{"compound": "SnGeTiSiO8", "space_group": "No. 44", "system": "P incorporated on the O sublattice (next to 1 Ge, 1 Si and 1 Ti), 1/24 substitution", "method": "DFT (PBEsol)", "calculated largest spacing between adjacent energy levels near the Fermi level [eV]": 0.575, "calculated E_gap (HOMO-LUMO) [eV]": 0.575}
{"compound": "InGa5As6", "space_group": "No. 157", "method": "HSE06@PBE", "calculated largest spacing between adjacent energy levels near the Fermi level [eV]": 0.952, "calculated E_gap (HOMO-LUMO) [eV]": 0.952}
{"compound": "ordered Sn0.25Ge0.75S", "space_group": "No. 6", "system": "neutral vacancy on the S sublattice (site 2 of 4), 32-atom supercell", "measured": "Sn0.25Ge0.75S (Pnma): band gap = 1.4 eV (nanostructure, diffuse reflectance)", "method": "HSE06@PBE", "calculated largest spacing between adjacent energy levels near the Fermi level [eV]": 0.678, "calculated E_gap (HOMO-LUMO) [eV]": 0.678}
{"compound": "GaAl4P5", "space_group": "Cm", "method": "HSE06@PBE", "calculated largest spacing between adjacent energy levels near the Fermi level [eV]": 2.264, "calculated E_gap (HOMO-LUMO) [eV]": 2.264}
{"compound": "hexagonal zinc monosulfide", "measured": "band gap = 3.91 eV (2H, 2 K, gap at Gamma)", "method": "HSE06 hybrid DFT", "calculated largest spacing between adjacent energy levels near the Fermi level [eV]": 3.304, "calculated E_gap (HOMO-LUMO) [eV]": 3.304}
{"compound": "GeSi2N4", "space_group": "No. 122", "method": "DFT-LDA", "calculated largest spacing between adjacent energy levels near the Fermi level [eV]": 3.091, "calculated E_gap (HOMO-LUMO) [eV]": 3.091}
{"compound": "aluminum(III) oxide", "space_group": "No. 160", "system": "neutral vacancy on the O sublattice (site 3 of 3), 35-atom supercell", "measured": "undoped Al2O3 (α (sapphire), R-3c): band gap = 8.8 eV", "method": "HSE06@PBE", "calculated largest spacing between adjacent energy levels near the Fermi level [eV]": 4.490, "calculated E_gap (HOMO-LUMO) [eV]": 4.490}
{"compound": "Cs4LiFeBr8", "space_group": "No. 123", "system": "neutral vacancy on the Br sublattice (next to 1 Li), 28-atom supercell", "method": "PBE0", "remark": "doubtful", "calculated largest spacing between adjacent energy levels near the Fermi level [eV]": 2.521}
{"compound": "Ga3Te2Se", "system": "two-dimensional (2D) nanosheet", "method": "HSE06 hybrid DFT", "calculated largest spacing between adjacent energy levels near the Fermi level [eV]": 2.325, "calculated E_gap (HOMO-LUMO) [eV]": 2.325}
{"compound": "Cd4Hg2S3Se3", "space_group": "No. 1", "method": "HSE06@PBE", "calculated largest spacing between adjacent energy levels near the Fermi level [eV]": 1.043, "calculated E_gap (HOMO-LUMO) [eV]": 1.043}
{"compound": "Mg2AlNbO6", "space_group": "No. 146", "method": "DFT (PBEsol)", "calculated largest spacing between adjacent energy levels near the Fermi level [eV]": 3.736, "calculated E_gap (HOMO-LUMO) [eV]": 3.736}
{"compound": "Sc2InGaO6", "space_group": "P-3m1", "system": "neutral O vacancy (next to 3 Ga and 1 Sc), 30-atom cell", "method": "DFT (PBE)", "calculated largest spacing between adjacent energy levels near the Fermi level [eV]": 1.523, "calculated E_gap (HOMO-LUMO) [eV]": 1.523}